{"compound": "Y3Ag2", "space_group": "Cmmm, no. 65", "method": "DFT (PBEsol)", "volume [Å³/atom]": 25.4}
{"compound": "LaYCuZn", "space_group": "F-43m, no. 216", "method": "PBEsol+SOC", "volume [Å³/atom]": 22.7}
{"compound": "AgCu2AsTe4", "space_group": "Pmn21, no. 31", "method": "r2SCAN meta-GGA", "volume [Å³/atom]": 28.0}
{"compound": "YScTi", "space_group": "I4mm, no. 107", "method": "MS-PBEl", "volume [Å³/atom]": 25.1}
{"compound": "Sr3Ti2SnO9", "space_group": "P-3m1, no. 164", "method": "rigid-ion Morse (force field)", "volume [Å³/atom]": 12.5}
{"compound": "CaEu2Zn2Ga", "space_group": "I4mm, no. 107", "method": "DFT (PBEsol)", "volume [Å³/atom]": 24.0}
{"compound": "Ru", "system": "uniaxial strain ∥ [0001]: +3%", "experiment": "unstrained Ru (P63/mmc): volume = 13.55 Å³/atom (diffraction)", "method": "MACE-MPA-0 (machine-learned potential)", "volume [Å³/atom]": 14.1}
{"compound": "AgGaTe2", "space_group": "P1, no. 1", "experiment": "AgGaTe2 (I-42d): volume = 29.51 Å³/atom (diffraction)", "method": "HSE06 hybrid DFT", "remark": "doubtful: it relaxed to a cell whose proportions differ from the given one's by over 8%", "volume [Å³/atom]": 33.6}
{"compound": "Zr3BC3", "space_group": "P4/mmm, no. 123", "method": "HSE06 hybrid DFT", "volume [Å³/atom]": 12.2}
{"compound": "MgHgS2", "space_group": "R-3m", "system": "-0.5% biaxial strain in the (0001) plane", "method": "DFT-LDA", "volume [Å³/atom]": 22.7}
{"compound": "CSi3", "space_group": "P-6m2, no. 187", "method": "optPBE-vdW", "volume [Å³/atom]": 15.2}
{"compound": "WRh4Al3", "space_group": "P4/mmm, no. 123", "method": "DFT (PBEsol)", "volume [Å³/atom]": 13.4}